First-principles data

LiAlSe2 (lithium aluminum selenide) [#43] was studied in TASK, where its calculated electronic band gap equals 4.67 eV. When LiAlSe2 (Pna21) is measured, the band gap is 3.6 eV (powder, optical band gap).

Cu2 Mg1 S1 Se3 Si1 [#8] (under biaxial strain of -0.8% in the (001) plane) was studied in GGA-PBEsol, where its orientationally averaged effective hole mass (harmonic average) equals 0.383 m₀, its energy relative to the unstrained structure equals 0.667 meV/atom and its avg. in-plane stress (+ = tension) equals -0.648 GPa.

Within MACE-MPA-0 (machine-learned potential), L12 trinickel silicide (under biaxial strain of -1% in the (110) plane) is found to have a volume of 10.6 Å3/atom.

Within GGA-PBEsol, B2 Cr2 Pt1 [#71] (remark: not the ground state; doubtful) is found to have a DOS within ~0.2 eV of E_F of 0.740 states/eV per atom.

Within rev-vdW-DF2, antiperovskite Sc3InN [Pm-3m] is found to have a VRH Poisson's ratio of 0.194, a speed of sound (longitudinal, polycrystalline) of 6.648 km s⁻¹, a transverse wave speed c_T in a polycrystalline solid of 4.097 km s⁻¹ and a Θ_D (elastic) of 517.5 K.

Within HSE06 hybrid DFT, Cr5 Nb6 Ni1 [#71] is found to have a ΔH_f of 0.41 eV per atom.

Within HSE06 hybrid DFT, InBr2I [P63/mmc] (remark: doubtful: two programs disagree under PBEsol) is found to have a calculated electronic band gap of 2.27 eV.

Within PET-MAD-S 1.6 (machine-learned potential), Au2 S4 Si1 Sr1 [#23] is found to have a ΔH_f of -0.96 eV per atom.

Within r2SCAN meta-GGA, Be5 Hg2 S7 [#119] is found to have an orientationally averaged effective hole mass (harmonic average) of 0.652 m₀.

Co1 Fe2 Ni3 Pt2 [#47] (at 16 GPa) was studied in SevenNet-0 (machine-learned potential), where its volume equals 11.3 Å3/atom.

Within SCAN, Mo2 S4 V1 [#12] is found to have a total magnetic moment per atom of 0.40 μB per atom.

Within rev-vdW-DF2, Mg1 N5 Zr4 [#71] (remark: doubtful: it includes the strain energy of another functional's geometry) is found to have a ΔH_f of -1.83 eV per atom.

Within HSE06 hybrid DFT, Ti4Rh4Sb3As [P-43m] is found to have a ρ of 7.981 g cm⁻³, an average distance from each atom to its closest neighbor of 2.585 Å, a lattice constant a of 6.010 Å and an average nearest-neighbor distance at the 4-coordinate Sb site of 2.620 Å.

Within mBEEF, Ta2VS2Se4 [P3m1] (remark: doubtful: the cells may be in different spin or electronic states, so their differences needn't come from the stated change) is found to have a total magnetic moment per atom of 0.12 μB per atom.

Within DFT-LDA, Ag1 Al5 In1 [#123] is found to have a DOS within ~0.2 eV of E_F of 0.365 states/eV per atom.

As4 Ca1 Cd5 [#164] was studied in r2SCAN meta-GGA, where its ΔH_f equals -0.42 eV per atom.

Within GGA-PBEsol, IrInS4 [P2/m] (remark: without LO-TO splitting) is found to have a top zone-centre optical mode of 440 cm-1.

Within r2SCAN meta-GGA, Ca3 O7 V2 [#139] (in the Sr3V2O7 lattice) is found to have an average distance from each atom to its closest neighbor of 2.083 Å and a first-shell ⟨d⟩ at the Ca site of 2.681 Å.

In7 Te1 [#225] (under uniaxial strain of -0.75% in the [110] direction) was studied in GGA-PBEsol (remark: doubtful: the k-mesh, or the interpolation on it, may be too coarse), where its volume equals 26.6 Å3/atom.

Ge2 Mg1 Sc2 [#127] (shear strain of +0.75% between the [001] and [110] directions) was studied in GGA-PBEsol, where its DOS within ~0.2 eV of E_F equals 0.347 states/eV per atom, its energy relative to the unstrained structure equals 0.269 meV/atom and its shear stress τ equals 0.616 GPa.

ScCo2Ga4 [I4/mmm] (at 8 GPa) was studied in GGA-PBEsol, where its volume equals 13.2 Å3/atom.

ordered Sn1.5Si1.5C4 [#160] (at 6 GPa) was studied in GGA-PBEsol, where its DOS within ~0.4 eV of E_F equals 0.060 states/eV per atom.

B2 Ba1 Be2 F2 O6 Zn1 [#147] was studied in r2SCAN meta-GGA, where its electron effective mass equals 0.59 m₀.

Within PET-OMAD-S (machine-learned potential), Au1 Cu3 [#25] is found to have a bulk modulus B of 155 GPa. Experimentally, Au1 Cu3 (phase not stated) has a bulk modulus of 151.8 GPa (300 K, cubic, from single-crystal elastic constants).